First-principles data

double perovskite strontium magnesium tungstate (space group I4/m, tetragonal) was studied in DFT-HSE06, where its theoretical band gap equals 4.5 eV. Measurements on it find an optical gap of 3.6 eV (onset of absorption, approximate).
Within DFT-r2SCAN, ThAl3 (space group I4/mmm) is found to have a theoretical band gap of 0.0 eV. Experimentally, ThAl3 (P63/mmc) has a band gap of 0 eV (a metal, no gap).
Within DFT-HSE06, rhombohedral Te2 Tl1 Y1 (space group R-3m, rhombohedral) is found to have a theoretical band gap of 1.0 eV.
ThZn4 (space group I4/mmm) was studied in DFT-PBE, where its theoretical band gap equals 0.0 eV.
Within DFT-r2SCAN, tetragonal Hg2 Si1 Te4 (space group I-4, tetragonal) is found to have a theoretical band gap of 0.9 eV.
rhombohedral Cu1 Lu2 P1 S2 (space group R3m, rhombohedral) was studied in an optimally tuned hybrid with spin-orbit coupling, where its theoretical band gap equals 1.1 eV.
Within DFT-HSE06, orthorhombic Al1 Ge1 Li1 O4 (space group Imma, orthorhombic) is found to have a theoretical band gap of 5.9 eV.
Mn3O4 (space group I41/amd) was studied in DFT-HSE06, where its theoretical band gap equals 2.9 eV.
Within DFT-r2SCAN, rhombohedral F6 Re1 Zn1 (space group R-3, rhombohedral) is found to have a theoretical band gap of 2.5 eV.
Within DFT-HSE06, NaAuTe4 (space group P2/c) is found to have a theoretical band gap of 0.8 eV.
Within r²SCAN+rVV10, tetragonal Al1 La4 Li1 Si4 (space group P4/m, tetragonal) is found to have a theoretical band gap of 0.0 eV.
Within DFT-HSE06, hexagonal Cs1 Sc1 Se2 (space group P63/mmc, hexagonal) is found to have a theoretical band gap of 2.2 eV.
tetragonal Ba2 Bi2 Mg2 O1 (space group I4/mmm, tetragonal) was studied in r²SCAN+rVV10, where its theoretical band gap equals 0.2 eV.
Within r²SCAN+U, MoO(P2O7) (space group P1) is found to have a theoretical band gap of 2.3 eV.
Within GW (G₀W₀@r²SCAN), rhombohedral LaBO3 (lanthanum borate) (space group R-3c, rhombohedral) is found to have a theoretical band gap of 7.1 eV.
orthorhombic Cu1 K2 P1 (space group Cmcm, orthorhombic) was studied in DD-RSH-CAM with spin-orbit coupling, where its theoretical band gap equals 2.6 eV.
orthorhombic Na1 P1 S3 (space group C2221, orthorhombic) was studied in DFT-HSE06, where its theoretical band gap equals 3.7 eV.
Within r²SCAN+rVV10, 3R-silver aluminate is found to have a theoretical band gap of 1.9 eV. In the lab, it shows a band gap of 3.2 eV (3-layer polytype, powder, diffuse reflectance).
monoclinic O7 Pb1 Th3 (space group P21/m, monoclinic) was studied in DD-r²SCANH with spin-orbit coupling, where its theoretical band gap equals 4.5 eV.
Ba7O2(O2)5 (space group Cmcm) was studied in GW (G₀W₀@HSE06), where its theoretical band gap equals 4.4 eV.
cubic Ag2 La1 Mg1 (space group Fm-3m, cubic) was studied in DFT-PBE, where its theoretical band gap equals 0.0 eV.
Within DFT-HSE06, CuAl3Te5 (space group C2221) is found to have a theoretical band gap of 1.6 eV.
NaTi2O4 (space group I-4m2) was studied in DFT-r2SCAN, where its theoretical band gap equals 0.0 eV.
Within DFT-HSE06, Sr2PtGeO6 (space group Fm-3m) is found to have a theoretical band gap of 1.0 eV.